crystal  space group  case  method  remark  result  measured
davemaoite (calcium metasilicate)  Pm-3m  Ca-site Pd, 1 in every 8 substituted  HSE  doubtful: the cell's symmetry or starting geometry may have kept it from a lower structure  calculated widest gap near the Fermi level 3.868 eV; calculated gap between filled and empty levels 1.585 eV  -
rhombohedral magnesium cyanamide  R-3m  -  HSE  -  calculated widest gap near the Fermi level 5.091 eV; calculated gap between filled and empty levels 5.091 eV  -
monoclinic ordered GeS<sub>0.125</sub>Se<sub>0.25</sub>Te<sub>0.625</sub>  Pm  -  HSE  -  calculated widest gap near the Fermi level 0.593 eV; calculated gap between filled and empty levels 0.593 eV  -
hexagonal lithium peroxide  P6<sub>3</sub>/mmc  Li-site Zn (site 1 of 2), 1 in every 36 substituted  AM05  -  calculated widest gap near the Fermi level 1.537 eV; calculated gap between filled and empty levels 0.000 eV  undoped LiO (P63/mmc): optical gap 3.0 eV (powder, 295 K, UV/Vis diffuse reflectance)
trigonal sodium hexafluorostannate  P-31m  Na-site Hg, 1 in every 6 substituted  HSE  -  calculated widest gap near the Fermi level 3.624 eV; calculated gap between filled and empty levels 0.813 eV; net spin moment of the cell 1 μB; largest spin moment on one atom 0.507 μB  -
K2SiH6  Fm-3m  neutral Si vacancy, 36-atom cell  B1WC  -  calculated widest gap near the Fermi level 3.032 eV; calculated gap between filled and empty levels 3.032 eV  -
orthorhombic Cu1 Ga1 O4 Si1  I2<sub>1</sub>2<sub>1</sub>2<sub>1</sub>  Si-site Sb, 1 in every 4 substituted  HSE  -  calculated widest gap near the Fermi level 1.172 eV; calculated gap between filled and empty levels 1.027 eV; net spin moment of the cell 1 μB; largest spin moment on one atom 0.585 μB  -
VTaO4  P2/c  neutral V vacancy, 24-atom cell  HISS  doubtful  calculated widest gap near the Fermi level 3.354 eV  -